Computed values

According to r²SCAN, rhombohedral Li₂MgGa₂ in R-3m has an electrical resistivity at 300 K of 27 μΩ cm.

At the r²SCAN+rVV10 level, rhombohedral BiCuBr in R-3m shows a mass density of 7.03 g/cm3, an E_hull (compound itself excluded from the hull) of 199 meV atom⁻¹ and an atomisation energy per atom of 2.88 eV atom⁻¹.

According to r²SCAN, ScNbNi2P2 in P21/m has a volume of 13 Å^3/atom.

According to r²SCAN+rVV10, Na2LiI3 in Cmc21 has an enthalpy of formation of -1.4 eV atom⁻¹.

At the GGA-PBEsol level, rhombohedral CaTiO₃ in R-3 shows a magnetic moment per atom of 0.0 μB per atom.

At the r²SCAN+rVV10, from the optical spectrum level, tetragonal GaSb in I-4m2 shows a plasma frequency of the conduction electrons of 8.61 eV.

At the HSE level, cubic Cu₂O in Pn-3m shows a volume of 13 Å^3/atom. Experimentally, it has a volume of 12.97 Å³/atom (diffraction).

According to r²SCAN, monoclinic Li₂HgGeTe₄ in Pm has an enthalpy of formation of -0.5 eV atom⁻¹.

At the linear response in PBEsol level, hexagonal Mg₂Tl in P-62m shows an electron-phonon coupling parameter λ_el-ph of 0.52.

At the r²SCAN+rVV10, for the best-conducting or the mean polarisation level, trigonal Cs₂Ag₃BH₄ in P3m1 shows an interband onset energy (interband ε₂ = 1, best-conducting or average polarisation) of 0.41 eV and an energy of the first plasmon for the polarisation of highest conductivity or averaged over polarisations of 2.86 eV.

At the r²SCAN+U level, Ca4Mn3O10 in Pbca shows a volumetric specific heat at 298 K from r2SCAN+U harmonic phonons of 2.93 MJ/(m³·K).

According to r²SCANh, orthorhombic RbAuO₂ in Cmcm has a computed bandgap energy of 2.9 eV.

At the r²SCAN, Reuss's bound at 300 K level, hexagonal YSiB in P-6m2 shows a bulk modulus in the Reuss approximation at T = 300 K from the r2SCAN meta-GGA of 126 GPa.

At the r²SCAN+rVV10 level, orthorhombic NaAgMgTe₂ in Pmc2₁ shows a magnetic moment per atom of 0.0 μB per atom.

According to r²SCAN, rhombohedral Mg₂Pt₃O₈ in R-3m has a volume of 12 Å^3/atom.

At the r²SCAN level, trigonal Cu₂SnS₂ in P-3m1 shows a m_h* along the heaviest direction of 1.021 mₑ, a vertical energy spacing from the valence band edge to the next band below of 0.74 eV and an average effective mass of the heavier carrier of 0.58 mₑ.